First-principles data

According to SevenNet-l3i5 (machine-learned potential), Si2 Ta3 W1 (space group C2) ([001], [010] shear strain component = +2.4%) has an energy relative to the unstrained cell of 2.572 meV/atom and a shear stress of 2.171 GPa. According to DFT-PBEsol, Sb1 Te1 (space group Fm-3m) has a formation energy of 0.00 eV per atom. According to PBE+D3(BJ), S2 Se2 Ti1 Zr1 (space group P3m1) ((0001) plane strained biaxially by -2%) has a volume of 20.5 Å³ per atom. At the DFT (r2SCAN) level, Mg1 S2 (space group C2/m) shows a shear modulus (Hill average) of 21.04 GPa, a Young's modulus (Hill average) of 56.91 GPa, a Poisson's ratio (Hill average) of 0.352, a longitudinal speed of sound in a polycrystal of 6.199 km/s, a transverse speed of sound in a polycrystal of 2.961 km/s and an elastic Debye temperature of 362.9 K. At the CHGNet 0.3.0 (machine-learned potential) level, YFeCu (space group Imma) (-2% biaxial strain in the (001) plane) shows a volume of 16.3 Å³ per atom. According to rev-vdW-DF2, As1 B3 N2 (space group Cm) has a transverse speed of sound in a polycrystal of 4.835 km/s and an elastic Debye temperature of 728.8 K. At the PBE0@PBE level, Mg1 O2 Zn1 (space group Pmm2) shows a calculated band gap of 4.69 eV. Measurements on Mg1 O2 Zn1 (alloy, P63mc) find a band gap of 4.5 eV (film). According to DFT-PBE, O6 Ti1 Zn2 Zr1 (space group C2/m) ((001) plane strained biaxially by +1%) (remark: doubtful) has a hole mass (harmonic mean over directions) of 0.870 m_e. At the AM05 level, SnO2 (space group P6222) (remark: doubtful) shows a hole mass (harmonic mean over directions) of 4.180 m_e. At the DFT-PBEsol level, Al1 Ga1 P2 (space group Cm) (+1.6% (001) biaxial strain, out-of-plane dimension fixed) shows an energy relative to the unstrained cell of 6.135 meV/atom and a mean in-plane stress, positive in tension of 3.042 GPa. According to CHGNet 0.3.0 (machine-learned potential), InN (space group Pa-3) has a volume of 15.1 Å³ per atom. When InN (P63mc) is measured, the volume is 15.39 Å³/atom (diffraction). According to DFT-PBEsol, Li3 Nb1 S4 (space group P-43m) has a volume of 27.2 Å³ per atom. According to MACE-MPA-0 (machine-learned potential), H6 K1 Mg1 Y1 (space group P3m1) has a volume of 10.9 Å³ per atom. According to WC, C4 Nb1 Ta3 (space group C2/m) has a density of states within about 0.2 eV of the Fermi level of 0.342 states/eV per atom. At the DFT (r2SCAN) level, Fe (space group I4/mmm) (+0.8% biaxial strain in the (001) plane) shows a density of states within about 0.4 eV of the Fermi level of 1.105 states/eV per atom, a largest spin moment on one atom of 2.453 μB, an energy relative to the unstrained cell of 1.266 meV/atom and a mean in-plane stress, positive in tension of 2.249 GPa. Experimentally, unstrained Fe (fcc, Fm-3m) has an ordered moment of 0.7 μB (for Fe, metastable fcc phase). According to hybrid DFT (HSE06), rhombohedral bismuth iron oxide (space group R3c) has a calculated smallest direct gap of 3.202 eV and a largest spin moment on one atom of 4.131 μB. In experiments on it, the ordered moment is 3.8 μB (for Fe, approximate). At the SevenNet-0 (machine-learned potential) level, MnFePtNi5 (space group Immm) (+1% uniaxial strain along [001]) shows an energy relative to the unstrained cell of 0.381 meV/atom and a uniaxial stress, positive in tension of 1.083 GPa. According to r2SCAN+rVV10, C1 Hf6 N5 (space group P-3m1) (uniaxial [1-100] strain of -0.5%) has a density of states within about 0.4 eV of the Fermi level of 0.263 states/eV per atom. According to DFT-PBEsol, Nb1 P2 Ta1 (space group P-6m2) ((0001) plane strained biaxially by +0.75%) has a volume of 15.7 Å³ per atom. According to DFT (LDA), Al2 N1 P1 (space group P-6m2) has a lowest optical phonon at the zone centre (negative if imaginary) of -315.7 cm⁻¹. At the PBE+D3(BJ) level, S2 Se6 Ta1 W3 (space group Pm) (uniaxial [001] strain of -1.5%) shows a lattice constant a of 5.692 Å, a lattice constant b of 3.283 Å, a lattice constant c of 12.32 Å, a density of 9.158 g/cm³, a mean distance to the nearest neighbour of 2.500 Å and a shortest distance from S to its first shell of neighbours of 2.424 Å. According to PET-MAD-S 1.6+D3(BJ) (machine-learned potential), Ga4TeSe3 (space group P3m1) has a volume of 25.8 Å³ per atom. At the DFT-PBEsol level, manganese(II) chromite (MnCr2O4) (space group I41md) ((100) plane strained biaxially by -1.5%) shows a lattice constant c of 8.066 Å, a density of 5.192 g/cm³, a mean distance to the nearest neighbour of 1.971 Å, a shortest distance from Cr to its first shell of neighbours of 1.969 Å, a longest distance from Cr to its first shell of neighbours of 1.991 Å and a strain normal to the (100) plane of 1.576 %. In experiments on unstrained MnCr2O4 (spinel, Fd-3m), the density is 4.97 g/cm³. According to PBE+U, Cd5 Cu1 O6 (space group P31m) has a magnetic moment of 0.08 μB per atom. At the DFT-PBE level, N4 V1 Zr3 (space group Cmmm) (lattice parameters set to HfZr3N4 values) shows a density of states within about 0.2 eV of the Fermi level of 0.383 states/eV per atom, a spin polarisation near the Fermi level of 8.48 % and a largest spin moment on one atom of 1.671 μB. According to PW91, Mo2 Ru3 (space group R-3m) ((10-10) plane strained biaxially by +1%) has a density of states within about 0.2 eV of the Fermi level of 1.246 states/eV per atom. According to HSE06@PBE, Hf1 N4 Si2 (space group Cc) (pressure: 2 GPa) has a calculated smallest direct gap of 3.359 eV. At the DFT-PBEsol level, SrLaInO4 (space group I4mm) shows a density of 6.355 g/cm³, a mean distance to the nearest neighbour of 2.165 Å, a lattice constant a of 4.111 Å, a lattice constant c of 12.54 Å and a mean distance from the In site to its 6 nearest neighbours of 2.113 Å. According to PBE+D3(BJ), Janus SnSSe (space group P3m1) has an electron effective mass of 0.32 electron masses. At the PBE+D3(BJ) level, 3R-WS2 (space group R3m) (-2.25% biaxial strain in the (0001) plane) shows a hole mass (harmonic mean over directions) of 0.732 m_e, an energy relative to the unstrained cell of 17.69 meV/atom and a mean in-plane stress, positive in tension of -7.390 GPa. Experimentally, WS2 (single layer, P63/mmc) has a hole mass of 0.4 m_e (monolayer, film, 110 K, ARPES). At the PET-OMat-S (machine-learned potential) level, indium metal (In) (space group Im-3m) shows a volume of 27.7 Å³ per atom. When In (I4/mmm) is measured, the volume is 25.49 Å³/atom (diffraction). At the DFT-PBEsol level, Ba1 Ca1 O6 Zr2 (space group P4/mmm) (pressure: 10 GPa) shows a volume of 13.5 Å³ per atom.